Calculated properties

Compound & Symmetry & observed & Method & Result \\
\hline
Ga3RuLa & Pm-3m, no. 221 & - & r²SCAN & imaginary part of the interband dielectric function at 0.5 eV 16; imaginary part of the interband dielectric function at 0.75 eV 20; imaginary part of the interband dielectric function at 1 eV 28; imaginary part of the interband dielectric function at 1.25 eV 20; imaginary part of the interband dielectric function at 1.5 eV 14; imaginary part of the interband dielectric function at 2 eV 14 \\
C8H16CaO9P2 & C2/c, no. 15 & - & r2SCAN+rVV10 & mean Bader charge on calcium atoms 1.69 e; mean Bader charge on hydrogen atoms 0.34 e; mean Bader charge on carbon atoms -0.19 e; mean Bader charge on phosphorus atoms 3.65 e; mean Bader charge on oxygen atoms -1.44 e \\
rhombohedral Bi2Te3 & - & bulk modulus = 37.4 GPa (at room temperature) & r2SCAN+rVV10 & incompressibility 30 GPa \\
RhLiRb2Cl6 & P-3m1, no. 164 & - & r2SCAN+rVV10 & principal EFG component Vzz at the Rb site 2.27 ×10²¹ V/m²; quadrupole asymmetry parameter for rubidium 0.00; magnitude of e²qQ/h at the Rb site 7.32 MHz; highest pure quadrupole resonance frequency of rubidium 3.66 MHz; principal EFG component Vzz at the Li site 0.039 ×10²¹ V/m²; quadrupole asymmetry parameter for lithium 0.00 \\
AgScSe2O8 & R-3, no. 148 & - & r²SCAN & energy separation between the two highest valence bands 0.00 eV \\
CuMgPdF6 & P42nm & - & r²SCAN & ΔE_hull 39 meV per atom; E_coh 3.99 eV/atom; ρ 4.74 g/cc \\
MgCr3O13P3 & P21/m, no. 11 & - & r2SCAN+U shifted to the HSE06 gap & n(0) 1.77; electronic dielectric constant 3.15; refractive index n (λ = 589 nm) 1.80; birefringence in the long-wavelength limit 0.043; refractive-index anisotropy at 589 nm 0.047; Vd 37 \\
La2NTe & P4/nmm & - & r2SCAN+rVV10 & imaginary part of the interband dielectric function at 0.5 eV 2.6; imaginary part of the interband dielectric function at 0.75 eV 1.4; imaginary part of the interband dielectric function at 1 eV 3.1; imaginary part of the interband dielectric function at 1.25 eV 5.7; imaginary part of the interband dielectric function at 1.5 eV 4.1; imaginary part of the interband dielectric function at 2 eV 2.1 \\
Ba2La2Bi2P & I4/mmm & - & r2SCAN+rVV10 & volume per atom 39.7 Å3/atom \\
ZrSi2 & Cmcm & - & r²SCAN & ρλ along the worst axis 39.7 ×10⁻¹⁶ Ω m² \\
C5H12Cl2N4OZn & P-1 & - & r2SCAN+rVV10 & 2p orbital population per N atom (occupied states) 3.7; occupied N 2p band centre relative to the VBM -4.62 eV; 1s orbital population per H atom (occupied states) 0.6; occupied H 1s band centre relative to the VBM -5.48 eV; 3p orbital population per Cl atom (occupied states) 5.7; occupied Cl 3p band centre relative to the VBM -1.60 eV \\
CeCN2Br & P21/m, no. 11 & - & HSE & calculated minimum direct energy gap 4.24 eV \\
Na2CeScCl8 & P2/m & - & r2SCAN+U shifted to the HSE06 gap & refractive index at 589 nm in a direction 37° from the a axis 1.63; real part of the refractive index for E ∥ b at 589 nm 1.68; n (λ = 589 nm, E at 40° to c) 1.71 \\
C11H14Ag2I3NS2 & P-1, no. 2 & - & r2SCAN+rVV10 & effective mass of electrons at an angle of 5° to the crystallographic b axis 3.6 mₑ; me* (11° from [10−1]) 27 mₑ \\
Hf4CaS8 & R-3m, no. 166 & - & r²SCAN & DOS at the Fermi level (SOC included) 0.32 per eV per atom; SOC-corrected cohesive energy 5.72 eV/atom \\
GaHg2Br & P21/m, no. 11 & - & r2SCAN+rVV10 & imaginary part of the interband dielectric function at 0.5 eV 11; imaginary part of the interband dielectric function at 0.75 eV 4.3; imaginary part of the interband dielectric function at 1 eV 1.2; imaginary part of the interband dielectric function at 1.25 eV 0.43; imaginary part of the interband dielectric function at 1.5 eV 1.4; imaginary part of the interband dielectric function at 2 eV 18 \\